Sr2MnGeO6 (space group Fm-3m) was studied in hybrid DFT (HSE06), where its calculated minimum vertical gap between the valence and conduction bands equals 1.79 eV.
ThPt3 (space group No. 221) was studied in DFT (r2SCAN), where its net magnetic moment μ equals 0.00 μ_B/atom.
Within DFT (r2SCAN), a neutral K monovacancy in ordered K0.5Na0.5C (space group No. 62) is found to have a vacancy-induced change in total magnetic moment of 0.57 μB.
Within the study of a defect (r²SCAN, against HSE06's band edges), H in an interstitial position in silver sulphide (space group No. 63) is found to have an E_form (mid-gap Fermi level, growth conditions favoring the defect) of 1.43 eV.
InTaF6 (space group P2/c) was studied in DFT (r2SCAN), where its compression modulus equals 13 GPa.
copper peroxide (space group No. 14) was studied in r²SCAN+U+rVV10, where its net magnetic moment μ equals 0.00 μ_B/atom.
Within rev-vdW-DF2, antimony(III) telluride (space group No. 12) is found to have a ρ of 6.30 g/cm^3 and a formation energy with respect to competing phases of 8 meV/atom. Measurements on Sb2Te3 (rhombohedral, R-3m) find a density of 6.5 g/cm³.
Within r²SCAN, Reuss's bound at 300 K, lanthanum trifluoride (space group No. 62) is found to have a Reuss bulk modulus KR at room temperature (r2SCAN) of 94.4 GPa. In experiments on LaF3 (tysonite, P-3c1), the bulk modulus is 104.9 GPa.
Within DFT (r2SCAN), TlAsO2 (space group No. 40) is found to have an E_f of -1.09 eV/atom.
Within BEEF-vdW, A15 niobium-germanium is found to have a volume per atom of 17.2 Å^3/atom. In the lab, Nb3Ge (Pm-3n) shows a volume of 17.25 Å³/atom (diffraction).
Within DFT (r2SCAN), the (001) surface of TiB (space group Pnma) is found to have a work function Φ of 3.52 eV.
LiIr2Ge (space group No. 225) was studied in r²SCAN, with faces that a learned potential relaxed and DFT didn't, where its formation energy of a 5 nm nanoparticle from MLIP-relaxed slabs (no DFT relaxation) equals -0.200 eV/atom.
Within DFT (r2SCAN), the (112) surface of Sr6AlZr2Ge2TaO18 (space group I4/m) is found to have a specific surface energy of 1.33 J m-2.
KY4Th3As6Te2 (space group R-3m) was studied in r²SCAN, for its lowest face, where its surface energy γ equals 0.49 J m-2 and its work function Φ equals 0.78 eV.
MgMnIrSn (space group No. 216) was studied in DFT (r2SCAN), where its ρ equals 9.84 g/cm^3, its atomization energy per atom equals 4.08 eV/atom and its density of states at the Fermi energy equals 0.193 per eV per atom.
Ge11Ir5O32 (space group No. 25) was studied in DFT (r2SCAN), where its volume per atom equals 9.8 Å^3/atom.
Ca7La16Sn8GeO48 (space group R3) was studied in hybrid DFT (HSE06), where its ρ equals 6.21 g/cm^3 and its formation energy with respect to competing phases equals 67 meV/atom.
BaLa7As6S2 (space group No. 47) was studied in r²SCAN+rVV10, where its net magnetic moment μ equals 0.00 μ_B/atom.
PdRuIr2Te8 (space group No. 2) was studied in r²SCAN+rVV10, where its E_f equals -0.31 eV/atom.
Within DFT (r2SCAN), Lu7RhGe4O20 (space group P1) is found to have an E_f of -2.87 eV/atom.
Within r²SCAN+rVV10, Y2Te3 (space group R-3m) is found to have a net magnetic moment μ of 0.00 μ_B/atom.
Within DFT (r2SCAN), K6Li4Ba5Mg5H30 (space group I-4) is found to have a ρ of 2.57 g/cm^3, a formation energy with respect to competing phases of 55 meV/atom and an atomization energy per atom of 2.43 eV/atom.
Within r²SCAN+rVV10, YZrBi (space group No. 139) is found to have a net magnetic moment μ of 0.00 μ_B/atom.
Fe5Ni4 (space group No. 139) was studied in DFT (r2SCAN), where its volume per atom equals 11.3 Å^3/atom.